DFT results

In the lab, ZnS (F-43m) shows a = 5.406 Å (zincblende). At the PBEsol level, zinc-blende ZnS (F4̄3m) shows a lattice constant a of 5.356 Å.

Measurements on LaCuOS (P4/nmm) find a = 3.996, c = 8.517 Å (powder, X-ray diffraction). According to r²SCAN, LaCuOS (P4/nmm) has a lattice constant a of 3.977 Å and a c of 8.524 Å.

In the lab, ScPO4 (I41/amd) shows a = 6.578, c = 5.79 Å (tetragonal). According to PBE, zircon-type ScPO4 (I41/amd) has a lattice constant a of 6.673 Å and a c of 5.822 Å.

At the RPBE level, NbBr₅ (P1̄) (remark: it relaxed far from the starting structure) shows a lattice constant a of 7.996 Å, a b of 9.012 Å, a c of 11.107 Å, an interaxial angle alpha of 112.64 deg, a β of 83.37 deg and a γ of 120.69 deg.

When CsYCdSe3 (Cmcm) is measured, a = 4.239, b = 15.819, c = 11.064 Å (153 K, diffraction, on the paper's own axes). According to RPBE, CsYCdSe₃ (Cmcm) has a lattice constant a of 4.370 Å, a b of 16.916 Å and a c of 11.399 Å.

As measured, PrRu4P12 (Im-3) has a = 8.052 Å (filled skutterudite). At the OFR2 level, PrRu4P12 (Im-3) shows a lattice constant a of 8.063 Å.

In experiments on Sm4GaSbS9 (Aea2), a = 13.64, b = 13.983, c = 14.166 Å (293 K, diffraction, on the paper's own axes). At the r2SCAN+rVV10 level, Sm₄GaSbS₉ (Aea2) shows a lattice constant a of 13.647 Å, a b of 14.004 Å and a c of 14.218 Å.

Measurements on Ba2BiFeS5 (Pnma) find a = 12.096, b = 8.893, c = 8.824 Å (orthorhombic Pnma, powder, 300 K, synchrotron XRPD Rietveld, on the paper's own axes). According to revPBE+D3, Ba2BiFeS5 (Pnma) has a lattice constant a of 11.945 Å, a b of 8.918 Å and a c of 8.510 Å.